Computed values

- Ag4CuAl3 (P2/m): HSE06 atomic volume 16.1 Å^3/atom
- In5AlP5Sb (Pmm2): r2SCAN atomic volume 26.1 Å^3/atom
- Cr4ZrSe8 (P-3m1), +2.25% biaxial strain parallel to (0001): PBEsol atomic volume 20.0 Å^3/atom
- CrCo4Ga3 (P4/mmm): OFR2 atomic volume 11.3 Å^3/atom
- Zn2Pb5S5Se2 (Cm): r2SCAN atomic volume 27.0 Å^3/atom
- Si2BGe (C2/m): PBEsol (remark: doubtful: a label or description may not fit the structure that was computed) atomic volume 17.7 Å^3/atom
- BaCaHgP2 (Cmc21): SG4 atomic volume 25.4 Å^3/atom
- Y5ScNi2Zn4 (C2/m), +3% biaxial strain in the (001) plane: HSE06 atomic volume 21.9 Å^3/atom
- BaMg2Au2 (I4/mmm): r2SCAN atomic volume 25.2 Å^3/atom
- ZrTe (I41md): PBEsol atomic volume 23.3 Å^3/atom; vs measured: ZrTe (P-6m2): volume 23.68 Å³/atom (diffraction)
- Pb3ZrTiRuO9 (Amm2), +2.4% biaxial strain parallel to (100): PBEsol (remark: doubtful: the k-mesh, or the interpolation on it, may be too coarse) atomic volume 13.2 Å^3/atom
- C16H11IO (P1): PET-OMAD-S+D3(BJ) (machine-learned potential) atomic volume 10.3 Å^3/atom